BaZn2AsSb (100) surface [P4/nmm], slab thickness = 9.7 Å / mBEEF (remark: doubtful) / density of states within about 0.2 eV of the Fermi energy: 0.303 states/eV per atom
Nb4CoIr3 [Pm] / DFT-r2SCAN / average distance from Co to its 11 nearest neighbors: 2.748 Å / average distance from Ir to its 11 nearest neighbors: 2.775 Å
Fe2PtAu [P4/mmm], (110) surface, 3.8 Å film / rMS-RPBEl / total magnetic moment per atom: 1.75 Bohr magnetons per atom
In (001) surface [P4132], slab thickness = 6.0 Å / DFT-PBEsol / computed band gap: 0.00 eV [measured: bulk In (I4/mmm): band gap = 0 eV (a metal, no gap)]
Cr2CoC [Pnma] / DFT-r2SCAN (remark: doubtful: it includes the strain energy of another functional's geometry) / formation energy per atom: 0.14 eV atom⁻¹
Mn2CoO6 [P-31m], 2D slab, number of layers: 2 / rVV10 / energy of cleavage: 0.73 J/m^2
Li2LaBiSe4 [P2/m], neutral V_La defect, 32-atom cell, chemical potentials of the pure elements / MS-PBEl (remark: doubtful: it includes the strain energy of another functional's geometry) / E_form: 7.89 eV
MgRh3B [C2], Zn_Mg defect, 1/6 substitution / HSEsol / density of states within about 0.4 eV of the Fermi energy: 0.491 states/eV per atom
PdAg2 (001) surface [Pnma], slab thickness = 13.6 Å / HISS / computed band gap: 0.00 eV
Mo2C (110) surface [Pbcn], slab thickness = 3.7 Å / DFT-HSE06 / computed band gap: 0.00 eV [measured: bulk Mo2C (Pbcn): band gap = 0 eV (a metal, no gap)]
MoIr2 [I41/amd] / MACE-MPA-0 (machine-learned potential) / atomic volume: 14.8 A^3/atom
AsP3 [R3m], Se substituting for As, 1 in 16 / optPBE-vdW (remark: doubtful: it includes the strain energy of another functional's geometry) / substitution energy: 0.81 eV
LiNbCoAl [F-43m], Ta_Nb defect, 1/16 substitution / DD-RSH-CAM / computed largest eigenvalue gap in the neighborhood of the Fermi level: 0.550 eV / computed occupied-unoccupied gap: 0.550 eV
Sr2Pt2Al3 [C2/m] / DFT-HSE06 / Debye temperature ΘD from the average sound velocity: 288.0 K
Mg2CdSe2Te [Cm], Hg substituting for Cd, 1 in 6 / DFT-HSE06 (remark: doubtful: it includes the strain energy of another functional's geometry) / substitution energy: 0.80 eV
Cs2HgSnTe4 [I-42m] / DFT-r2SCAN / unit-cell parameter a: 9.238 Å / lattice parameter c: 7.625 Å
CrPt2Ni [P4/mmm] / DFT-HSE06 / compression modulus: 194 GPa
TiNbCN [C2/m] / r2SCAN+rVV10 / density of states within about 0.4 eV of the Fermi energy: 0.369 states/eV per atom
NiSn2 [Fm-3m], neutral Sn vacancy, 24-atom cell / rev-vdW-DF2 (remark: doubtful) / density of states within about 0.4 eV of the Fermi energy: 0.453 states/eV per atom
InSbSe3 [Cmc21], 2D slab, thickness 1 layer / HISS / me*: 0.26 m_e
CoNi3Cu4 [Cmm2] / DFT-r2SCAN / unit-cell parameter a: 5.037 Å / unit cell dimension b: 6.997 Å / lattice parameter c: 5.011 Å
Ca2BiF (001) surface [P21/c], slab thickness = 6.9 Å / vdW-DF3-opt1 / conduction band minimum below the vacuum level: 2.76 eV
NbMoNi14 [P4/mmm], Co_Ni defect (site 2 of 5), 1/28 substitution / MS1 / density of states within about 0.4 eV of the Fermi energy: 0.687 states/eV per atom / spin polarization near the Fermi level: -37.09 % / net μ_spin per cell: 10.17 μ_B / highest spin magnetic moment among all atomic sites: 2.146 μ_B
Ir4RhAl5 [P4/mmm] / PET-OMat-S (machine-learned potential) / atomic volume: 13.7 A^3/atom